Calculated properties

* ZrPbO4 [I41/a]: HSE06 with spin-orbit coupling calculated electronic band gap 3.00 eV
* IrLiO4 [P21/c]: DFT (r2SCAN) net spin moment 0.00 Bohr magnetons per atom
* PtFe4 [I4/m], neutral Fe vacancy defect (VFe): DFT (r2SCAN) ΔM_tot per vacancy -2.54 μB
* (101)-oriented stannite-type HgCu2SiTe4 surface: DFT (r2SCAN) specific surface energy 0.35 J m-2
* Sc4Sb3 [I-43d], (321) surface: DFT (r2SCAN) specific surface energy 1.01 J m-2
* IrTc [P-6m2]: DFT (r2SCAN) net spin moment 0.00 Bohr magnetons per atom
* CsPt2Se3 [R-3m]: r²SCAN+rVV10 G-modulus 16 GPa, modulus of elasticity in tension 42 GPa
* Ru2LaSi2N [I4/mmm]: DFT (r2SCAN) bulk modulus B0 183 GPa
* Zn3Cu2Ce [P6/mmm]: DFT (r2SCAN) heat of formation -0.29 eV per atom
* (110)-oriented RhTa3 surface [Pm-3n]: DFT (PBEsol) specific surface energy 3.17 J m-2
* VTi4Ge3 [P-31m]: DFT (r2SCAN) volume 15.5 A^3/atom
* ZrGd2O5 [Cmcm]: an estimate of Ce³⁺'s light (PBEsol ΔSCF and a learned potential's force constants) estimated Ce³⁺ Stokes shift 0.16 eV, estimated FWHM of each of the two Ce³⁺ emission bands at 300 K 176 meV
* HfZr5C6 [C2/m]: RPBE RPBE adsorption energy of H -0.47 eV, RPBE Ead(OH) 0.025 eV, difference in adsorption energy (H minus OH) calculated with the RPBE functional -0.49 eV
* Ba2PbSb2O8 [R-3m]: DFT (r2SCAN) bulk modulus B0 77 GPa
* ordered V3Sn0.5Si0.5 [Pm-3]: DFT (r2SCAN) volume 13.9 A^3/atom
* barium iridium trioxide [C2/c]: DFT (r2SCAN) particle elongation (Gibbs–Wulff construction) 1.25, Wulff shape flatness 1.029, surface area fraction of the dominant form on the equilibrium crystal shape 21 %, weighted surface energy of the Wulff shape 0.91 J m-2, 5 nm particle formation energy -1.690 eV per atom, ECS sphericity 0.94
* ordered CdSn0.5Si0.5N2 [Pmn21]: hybrid DFT (HSE06) calculated smallest direct band-gap energy Eg,dir 1.39 eV, calculated Eg (with SOC) 1.39 eV, density ρ 6.57 g cm⁻³, formation energy with respect to competing phases 217 meV/atom
* ordered TiGe1.5Si0.5 [C2221]: DFT (PBEsol) heat of formation -0.54 eV per atom
* InHoS2 [R-3m]: r²SCAN+rVV10 G-modulus 28 GPa, modulus of elasticity in tension 71 GPa
* (121)-oriented MoWZr surface [Imma]: DFT (r2SCAN) E_vac − EF 3.87 eV
* Zr4AlN2 [Cmcm], (130) surface: the study of adsorption in HSE06 (starting from r²SCAN's structures) hybrid-DFT (HSE06) adsorption energy for *O -2.923 eV
* Zn3Pd4Ti [I4/mmm]: DFT (r2SCAN) heat of formation -0.61 eV per atom
* CrBa24Si7O40 [I-4m2]: r²SCAN0 calculated electronic band gap 4.91 eV
* (20-1)-oriented NiHf3Ge3 surface [C2/m]: DFT (r2SCAN) (remark: on (20−1), with the saddle 0.42 eV below the gas) r²SCAN barrier height Eb for dissociative chemisorption of gaseous H2 0 eV
* (001)-oriented ordered Hg0.4Cd0.4Zn0.2Te surface [I-4m2]: HSE06, as a correction to r²SCAN+rVV10 ionization energy I from DFT-HSE06 5.11 eV, electron affinity χ of the lowest-energy surface calculated with HSE06 4.13 eV
* HfZnF6 [R-3]: r²SCAN+rVV10 CB to CB+1 separation ΔE at the CBM k-point 0.97 eV, minimum splitting between the top two valence bands near the VBM 0.00 eV, effective hole mass mh* along the direction of smallest mass 3.33 m_e, largest principal effective mass of holes 3.44 m_e, energy separation between the VBM and the opposite-spin valence band edge 0.00 eV, energy separation between the highest and second-highest valence bands at the VBM k-point 0.08 eV
* Re2TaTi6 [I4/mmm]: DFT (r2SCAN) volume 16.5 A^3/atom
* ordered K0.5Na1.5Al2S3 [C2/m]: the study of doping limits (r²SCAN+rVV10, against HSE06's band edges) n-type Fermi-level pinning position below the conduction band edge 0.70 eV, lowest Fermi level attainable by p-type doping, referenced to the VBM 0.02 eV
* (10-10)-oriented Nd3NaGeS7 surface [P63]: DFT (r2SCAN) (remark: 4f levels left out) ionization energy 4.21 eV
* gallium sesquiselenide [P-3m1]: hybrid DFT (HSE06) calculated smallest direct band-gap energy Eg,dir 0.66 eV; vs experimental value: Ga2Se3 (α, sphalerite, F-43m): smallest direct gap 2.1 eV
* C54-titanium disilicide, Rh in dilute solid solution: DFT (r2SCAN) rhodium heat of solution -1.01 eV, enthalpy of dissolution per Rh atom at saturation 0.71 eV, V(cell with one Rh solute) − V(pristine cell) -4.0 Å³, binding energy between a vacancy and a solute Rh atom 0.66 eV
* niccolite (nickel monoarsenide), (10-12) surface plane, no spin: r²SCAN+rVV10 E_vac − EF 5.10 eV